Calculated properties

DFT-PBEsol gives KAg2PS4 (I-42m) (+3% biaxial strain in the (100) plane, other dimensions held) (remark: without LO-TO splitting) a highest Γ-point phonon frequency of 496 cm^-1.
PBE+U predicts that Li₆NiB₄O₁₀ (P1̄, triclinic) has a highest spin moment of any atom of 1.800 μB.
Experimentally, unstrained MnS2 (pyrite, Pa-3) has an ordered moment of 5 μB (for Mn). DFT-HSE06 predicts that MnS2 (Pa-3) (-0.75% uniaxial strain along [111]) has a highest spin moment of any atom of 1.125 μB.
In the lab, PtTe2 (layered 1T, P-3m1) shows a band gap of 0.5 eV (monolayer, scanning tunneling spectroscopy). r2SCAN+rVV10 predicts that PtTe₂ (platinum ditelluride) (P3̄m1, trigonal) ([0001] axis strained by +3%, remaining dimensions unchanged) has a calculated bandgap energy of 0.00 eV.
As measured, Ag (Fm-3m) has a bulk modulus of 102 GPa. DFT-PBE gives hcp metallic silver a B_0 of 92 GPa.
MACE-MPA-0 (machine-learned potential) gives TaSiCSn (Pmn2₁, orthorhombic) (remark: doubtful: it relaxed to a cell whose proportions differ from the given one's by over 8%) a formation enthalpy of 0.20 eV atom⁻¹.
MS2 gives WMoCSi (Pmm2, orthorhombic) (remark: doubtful: it includes the strain energy of another functional's geometry) a formation enthalpy of 0.16 eV atom⁻¹.
GLLB-SC predicts that TiSi₂O₆ (C2, monoclinic) (uniaxial strain ∥ [010]: -3.6%) has a calculated direct band gap of 6.676 eV.